{"compound": "monoclinic AuInSn (001) surface", "space_group": "C2/m, monoclinic", "system": "5.8 Å film", "method": "DFT-PBE", "average DOS within approximately ±0.2 eV of the Fermi level [states/eV per atom]": 0.552}
{"compound": "3C-SiC", "space_group": "F-43m", "system": "In substituting for Si, 1 in 16", "method": "PBE+D3(BJ)", "remark": "doubtful: it includes the strain energy of another functional's geometry", "substitution energy E_sub [eV]": 4.43}
{"compound": "trigonal CGe3SiSn3", "space_group": "P3m1, trigonal", "method": "DFT-PBEsol", "calculated density [g/cm³]": 5.414, "average distance from each atom to its closest neighbor [angstrom]": 2.408, "lattice parameter along the a axis [angstrom]": 3.993, "length of lattice vector c [angstrom]": 13.64, "Ge–neighbour distance averaged over the 4 closest atoms [angstrom]": 2.442, "C–neighbour distance averaged over the 4 closest atoms [angstrom]": 2.303}
{"compound": "hexagonal CGe3", "space_group": "P63mc, hexagonal", "method": "revTPSS", "average DOS within approximately ±0.4 eV of the Fermi level [states/eV per atom]": 0.155}
{"compound": "Pd5Ni", "space_group": "P-3m1", "system": "Au substituting for Pd (site 1 of 3), 1 in 20", "method": "DFT-PBE", "substitution energy E_sub [eV]": -0.14}
{"compound": "rutile titanium dioxide (001) surface", "space_group": "P42/mnm, tetragonal", "system": "5.9 Å film", "method": "DFT-PBE", "electron affinity χ [eV]": 4.08, "measured": "TiO2 (rutile, P42/mnm): electron affinity 4 eV"}
{"compound": "α-Ti", "space_group": "P63/mmc", "method": "DFT-PBE", "average DOS within approximately ±0.4 eV of the Fermi level [states/eV per atom]": 1.258, "directionally averaged bare plasma frequency [eV]": 3.823, "Drude plasma frequency for light polarized in the basal plane [eV]": 3.791, "Drude plasma energy ħω_p along the c axis [eV]": 3.887, "(ρλ)_avg over directions [10⁻¹⁶ Ω m²]": 11.71, "ρλ figure of merit for basal-plane transport [10⁻¹⁶ Ω m²]": 12.67, "measured": "plasma energy 2.52 eV (Drude fit by eye to infrared optical constants)"}
{"compound": "InSbTe3", "system": "neutral vacant Te site (next to 3 In and 3 Sb) in a sheet, 20-atom cell, from the pure elements", "method": "DFT-PBEsol", "E_form [eV]": 1.50}
{"compound": "orthorhombic Hg2Te3Zn (010) surface", "space_group": "Imm2, orthorhombic", "system": "6.9 Å film", "method": "DFT-PBEsol", "E_vac − E_VBM [eV]": 5.10}
{"compound": "orthorhombic Cd2Mg5Se7", "space_group": "Immm, orthorhombic", "method": "DFT-PBEsol", "volume [Å³ per atom]": 20.9}
{"compound": "tetragonal CaPd2Si2 (100) surface", "space_group": "I4/mmm, tetragonal", "system": "4.2 Å film", "method": "DFT-r2SCAN", "remark": "doubtful: it includes the strain energy of another functional's geometry", "surface energy σ [J m-2]": 1.26}
{"compound": "monoclinic AlInP2 (010) surface", "space_group": "Cm, monoclinic", "system": "8.0 Å film", "method": "HSE06@PBE", "electron affinity χ [eV]": 3.43}
{"compound": "NaAgH2F4", "space_group": "C2/m", "system": "(010) surface, 3.5 Å film", "method": "DFT-PBEsol", "calculated band-gap energy [eV]": 3.19}
{"compound": "tetragonal CoFe2Pd (110) surface", "space_group": "P4/mmm, tetragonal", "system": "3.9 Å film", "method": "EAM (force field)", "surface energy σ [J m-2]": 1.76}
{"compound": "NiSi", "system": "(001) film, about 9 Å thick, with Fe for the outermost Ni", "method": "DFT (LDA)", "net spin moment [Bohr magnetons per atom]": 0.05}
{"compound": "fluorite-type cobalt disilicide (110) surface", "space_group": "Fm-3m, cubic", "system": "3.8 Å film", "method": "PW91", "remark": "doubtful: it includes the strain energy of another functional's geometry", "surface energy σ [J m-2]": 1.54}
{"compound": "trigonal AsGa3Sb2", "space_group": "P3m1, trigonal", "system": "neutral Cu in an interstitial position, 24-atom cell", "method": "rVV10", "average DOS within approximately ±0.4 eV of the Fermi level [states/eV per atom]": 0.138}
{"compound": "monoclinic Bi2Sb4Te9", "space_group": "C2/m, monoclinic", "system": "2D sheet, 1 layer", "method": "DFT (LDA)", "E_vac − E_VBM [eV]": 5.26}
{"compound": "orthorhombic Ge2SSe", "space_group": "Pmc21, orthorhombic", "system": "2D sheet, 3 layers", "method": "DFT (LDA)", "remark": "doubtful", "CBM effective mass [mₑ]": 0.38}
{"compound": "trigonal CGa2O", "space_group": "P3m1, trigonal", "method": "MACE-MPA-0 (machine-learned potential)", "G_VRH [GPa]": 50.01, "polycrystalline Young's modulus (Hill) [GPa]": 131.2, "C11 [GPa]": 190.3, "C12 [GPa]": 87.69, "C13 [GPa]": 69.42, "C33 [GPa]": 214.6}
{"compound": "monoclinic Al4As5Ga (010) surface", "space_group": "Cm, monoclinic", "system": "6.0 Å film", "method": "HSE06@PBE", "electron affinity χ [eV]": 4.70}
{"compound": "GeSb2Se2Te2", "system": "neutral Ge vacancy in a sheet, 28-atom cell", "method": "HSE06@PBE", "calculated maximum gap around the Fermi energy [eV]": 0.932, "calculated energy separation between the highest filled and lowest empty states [eV]": 0.932}
{"compound": "MgGeP2", "space_group": "I-42d", "system": "(110) surface, 4.1 Å film", "method": "HSE06@PBE", "calculated band-gap energy [eV]": 2.08, "measured": "bulk MgGeP2 (sphalerite, F-43m): band gap 2.0 eV"}
{"compound": "monoclinic Al2AsSb", "space_group": "P2, monoclinic", "system": "Si dopant on an Al site (site 2 of 2), 1 in 12", "method": "PBEsol+D3", "remark": "doubtful: it includes the strain energy of another functional's geometry", "substitution energy E_sub [eV]": 1.40}
{"compound": "1T-TiSe2", "space_group": "P-3m1", "system": "neutral Li interstitial, 27-atom cell", "method": "PBE+D3(BJ)", "average DOS within approximately ±0.4 eV of the Fermi level [states/eV per atom]": 0.348}
{"compound": "LaYGeI2", "space_group": "P2/m", "method": "PBE+D3(BJ)", "compression modulus [GPa]": 26}
{"compound": "trigonal Ag3In", "space_group": "P-3m1, trigonal", "system": "neutral vacant Ag site (next to 9 Ag and 3 In), 36-atom cell", "method": "DFT-r2SCAN", "avg. 1NN radial relaxation around the defect (+ outward, − inward) [angstrom]": -0.029, "maximum host-atom displacement [angstrom]": 0.092}
{"compound": "monoclinic C4Nb2TaTi", "space_group": "P2/m, monoclinic", "method": "DFT-r2SCAN", "average DOS within approximately ±0.4 eV of the Fermi level [states/eV per atom]": 0.324}
{"compound": "orthorhombic N2VW (100) surface", "space_group": "Imm2, orthorhombic", "system": "7.0 Å film", "method": "vdW-DF-C09", "remark": "doubtful: it includes the strain energy of another functional's geometry", "surface energy σ [J m-2]": 3.36}
{"compound": "ZrO2", "space_group": "P42/nmc", "system": "(100) surface, 3.6 Å film", "method": "DFT-PBE", "E_vac − E_VBM [eV]": 6.24}
{"compound": "rhombohedral BiLi2NbO6 (11-20) surface", "space_group": "R-3, rhombohedral", "system": "10.5 Å film", "method": "DFT-PBE", "electron affinity χ [eV]": 6.33}
{"compound": "rhombohedral SbAs (antimony arsenide)", "space_group": "R3m, rhombohedral", "system": "(11-20) surface plane, 8.1 Å film", "method": "AM05", "surface energy σ [J m-2]": 0.40}